[PET-MAD-S 1.6 (machine-learned potential)] MgCN2 (magnesium cyanamide) (R-3m, #166): lattice thermal conductivity at 300 K, averaged over x, y and z = 22.84 W/(m K), lattice thermal conductivity κ_⊥ (normal to c) at 300 K = 21.76 W/(m K), lattice thermal conductivity parallel to c (300 K) = 25.01 W/(m K), average lattice thermal conductivity of the isotopically pure crystal at 300 K = 23.65 W/(m K)
[optPBE-vdW] MgTiCu4 (F-43m, #216): lowest q = 0 optical phonon frequency ν_opt (minus sign if imaginary) = 83.57 1/cm
[OFR2] CdTl2Cl2 (I4/mmm, #139): hole eff. mass (directional harmonic avg.) = 0.562 m₀
[SevenNet-0 (machine-learned potential)] Y2Ru2Ga (Immm, #71): cell volume per atom = 21 Å^3/atom
[PET-OMat-S (machine-learned potential)] NbRh3 (Pm-3m, #221), -3% biaxial strain in the (111) plane, other dimensions held: strain energy = 55.23 meV atom⁻¹, mean biaxial stress (tension positive) = -21.86 GPa
[AM05] Lu4SnN2S (P-6m2): electronic DOS in a window of about ±0.2 eV centered on the Fermi energy = 0.280 states/eV per atom
[HSE06] Cs2AgF3 (Immm): computed E_g = 4.1 eV
[LDA] BiGeSbSe4 (R3m, #160): arithmetic mean of the Voigt and Reuss shear moduli = 31.39 GPa, Young's modulus (Voigt–Reuss–Hill average) = 77.38 GPa, C11 = 101.8 GPa, C12 = 28.10 GPa, C13 = 30.89 GPa
[r2SCAN] KAlSiO4 (I-4, #82): computed lowest direct bandgap = 5.342 eV
[PBEsol] Mn3Si (trimanganese silicide) (Pm-3n, #223): C44 = 103.0 GPa, largest single-site spin moment (m_max) = 0.531 Bohr magnetons, ν_VRH = 0.315, v_L (polycrystal) = 7.492 km/s, polycrystalline transverse sound velocity = 3.895 km/s, θ_D^el = 590.7 K [measured: Mn3Si (Fm-3m): ordered moment 0.19 μB (single crystal, for Mn, single-crystal neutron diffraction)]
[r2SCAN] V7Cr (I4/mmm, #139), +3% biaxial strain in the (001) plane, other dimensions held: mean nearest-neighbor separation = 2.603 angstrom, minimum distance from Cr to its nearest neighbors = 2.596 angstrom, distance from chromium to the furthest atom in its first coordination sphere = 2.596 angstrom
[r2SCAN] Cs6AgAuO2 (P-6m2, #187): formation energy per atom = -0.8 eV atom⁻¹
[r2SCAN] LuAlNb2O8 (Cm, #8): lowest q = 0 optical phonon frequency ν_opt (minus sign if imaginary) = 86.36 1/cm, average electronic part of the relative permittivity = 4.027, long-wavelength refractive index n_∞ averaged over polarisation directions = 2.007
[TM] TiNb2Mn (Immm, #71): electronic DOS in a window of about ±0.2 eV centered on the Fermi energy = 0.872 states/eV per atom, ⟨v_F⟩ = 3.639 10⁵ m/s
[PBEsol] Li5NCl2 (R-3m, #166): lowest q = 0 optical phonon frequency ν_opt (minus sign if imaginary) = 104.8 1/cm, lattice thermal conductivity at 300 K, averaged over x, y and z = 2.441 W/(m K), lattice thermal conductivity κ_⊥ (normal to c) at 300 K = 2.764 W/(m K), lattice thermal conductivity parallel to c (300 K) = 1.796 W/(m K), average lattice thermal conductivity of the isotopically pure crystal at 300 K = 2.466 W/(m K)
[PBEsol] BaLaCu2Sn2 (P-3m1, #164): lowest q = 0 optical phonon frequency ν_opt (minus sign if imaginary) = 46.30 1/cm